First-principles data

| formula | symmetry | functional | atomic volume [Å^3/atom] | measured |
|---|---|---|---|---|
| monoclinic NdBr2Cl | Pm | r2SCAN+rVV10 | 28.1 | - |
| orthorhombic GaCaLi4 | Imma | r2SCAN | 20.6 | - |
| beta-gallium sesquiselenide | - | r2SCANh | 25.1 | volume = 24.56 Å³/atom (diffraction) |
| tetragonal MgCs3H5 | I4/mcm | r2SCAN+rVV10 | 23.7 | volume = 24.90 Å³/atom (diffraction) |
| orthorhombic TiZnCs2S4 | Fddd | HSEsol | 30.4 | - |
| GdZn2 | Imma | r2SCAN | 20.1 | - |
| Mo3Ir | Pm-3n | r2SCAN | 15.3 | - |
| tetragonal ULiNa2O4 | I4/mmm | r2SCAN | 13.0 | - |